Computed values

We ran HSE06@PBE on orthorhombic SnGe2SiO8 in No. 65 and found that its theoretical band gap is 3.69 eV.
When cubic LiAg2Ge (lithium silver germanide) in No. 225 is calculated with PBE, the theoretical band gap is 0.00 eV.
Experiment gives CdTe (P63mc) a band gap of 1.47 eV (film, UV-Vis absorption). When wurtzite CdTe in P63mc is calculated with HSE06@PBE, the theoretical band gap is 1.50 eV.
Measurements on unstrained AlP (zincblende, F-43m) find a band gap of 2.45 eV (298 K, indirect). We ran PBEsol0 on AlP in P63mc (on the lattice of AlAs) and found that its theoretical band gap is 3.46 eV.
In experiments on unstrained V3Ga (β, Cr3Si type, Pm-3n), the band gap is 0 eV (a metal, no gap). We ran PBE on A15 vanadium-gallium (-1% biaxial strain in the (001) plane) and found that its theoretical band gap is 0.00 eV.
We ran HSE06@PBE on trigonal In3GaSe4 (indium gallium selenide) in No. 156 (+5.4% shear strain between [1-100] and [0001]) and found that its theoretical band gap is 0.92 eV.
We ran PBE0@PBE on monoclinic Cs-Rb-Ga compound CsRbGa6 in No. 8 (+5.4% shear strain between [010] and [100]) (remark: doubtful: the k-points may have missed a band edge, or a crossing of bands) and found that its theoretical band gap is 1.08 eV.
We ran HSE06 on monoclinic WHf5Cr2N8 (tungsten hafnium chromium nitride) in No. 8 (remark: not the ground state) and found that its theoretical band gap is 0.00 eV.
In the lab, LiCl (Fm-3m) shows a band gap of 9.4 eV (NaCl structure). We ran PBEsol on B1 lithium chloride and found that its theoretical band gap is 6.17 eV.
We ran PBEsol on GeSi5N8 in Pm (-3% biaxial strain in the (010) plane) and found that its theoretical band gap is 3.53 eV.
Measurements on InN (wurtzite, P63mc) at ambient pressure find a band gap of 0.7 eV (298 K, approximate). We ran HSE06 on wurtzite InN in P63mc (at 4.5 GPa) and found that its theoretical band gap is 0.86 eV.
We ran PBE on tetragonal Rb2BaZnF6 (rubidium barium zinc fluoride) in No. 123 and found that its theoretical band gap is 4.07 eV.
When Ga2AlSb3 in P3m1 is calculated with PBE0@PBE, the theoretical band gap is 1.60 eV.
We ran GW (G0W0 from PBE) on orthorhombic HZO in No. 59 and found that its theoretical band gap is 5.84 eV.
Measurements on C (Fd-3m) find a band gap of 5.47 eV (diamond, 300 K). When diamond (carbon) is calculated with GW (G0W0 from PBE), the theoretical band gap is 5.49 eV.
We ran PBE on rhombohedral PdHfO3 (palladium hafnium oxide) in No. 148 (+3% uniaxial strain along [0001]) and found that its theoretical band gap is 0.00 eV.
Experimentally, Ga0.5In0.5As (alloy, F-43m) has a band gap of 0.72 eV (polycrystal, 300 K, direct, n = 5e16 to 2.5e18 cm-3, photoconductivity). When trigonal GaInAs2 (gallium indium arsenide) in No. 156 is calculated with PBE0, the theoretical band gap is 1.47 eV.
In the lab, BiSeBr (Pnma) shows an optical gap of 1.5 eV (light polarised E parallel to c). We ran PBE+D3(BJ) on BiSeBr in Pnma and found that its theoretical band gap is 1.50 eV.
When GaP (P63mc) is measured, the band gap is 2.19 eV (nanostructure, film, 10 K, photoluminescence excitation). When hexagonal gallium phosphide (-1.5% biaxial strain in the (0001) plane, other dimensions held) is calculated with GW (G0W0 from PBE), the theoretical band gap is 2.06 eV.
When orthorhombic SnSiO4 in No. 65 (+1.2% biaxial strain in the (010) plane) is calculated with HSEsol, the theoretical band gap is 3.64 eV.
We ran PBEsol on monoclinic InGa2AlO6 (indium gallium aluminum oxide) in No. 8 and found that its theoretical band gap is 2.19 eV.
We ran HSE06@PBE on trigonal InAl2Sb3 (indium aluminum antimonide) in No. 156 (+1% uniaxial strain along [0001]) and found that its theoretical band gap is 1.29 eV.
Experimentally, LaCrO3 (orthorhombic, Pnma) has an optical gap of 3.4 eV (optical measurement). When rhombohedral lanthanum chromite in No. 167 is calculated with r2SCAN (remark: doubtful), the theoretical band gap is 1.89 eV.
Experiment gives GaAlO3 (alloy, R-3c) a band gap of 6.45 eV (film, XPS energy-loss onset). We ran PBE+D3 on rhombohedral GaAlO3 (gallium aluminum oxide) in No. 161 (-2% biaxial strain in the (0001) plane) and found that its theoretical band gap is 3.87 eV.
We ran HSE06 on a sheet of SbInSe2Te and found that its theoretical band gap is 1.10 eV.
When trigonal HfZrVN3 (hafnium zirconium vanadium nitride) in No. 156 (-1.6% biaxial strain in the (0001) plane) is calculated with r2SCAN (remark: doubtful), the theoretical band gap is 0.00 eV.
Experimentally, HfO2 (phase not stated) has a band gap of 5.68 eV (approximate value). We ran HSE06@PBE on anatase hafnium oxide and found that its theoretical band gap is 6.29 eV.
When Li3TaO4 (alloy, Fm-3m) is measured, the band gap is 4.65 eV. When orthorhombic lithium orthotantalate in No. 31 is calculated with PBEsol, the theoretical band gap is 5.19 eV.
When cubic Li-Y-Pt compound LiY2Pt in No. 225 is calculated with r2SCAN, the theoretical band gap is 0.00 eV.
We ran LDA on trigonal Y3GaN4 (yttrium gallium nitride) in No. 156 (remark: doubtful: it relaxed to a cell whose proportions differ from the given one's by over 8%) and found that its theoretical band gap is 0.85 eV.
As measured, Ba2YNbO6 (Fm-3m) has a band gap of 3.8 eV (powder, diffuse reflectance). When cubic BYNO in No. 225 is calculated with PBEsol, the theoretical band gap is 3.04 eV.
We ran HSE06@PBE on orthorhombic BiAgSCl2 in No. 63 and found that its theoretical band gap is 2.18 eV.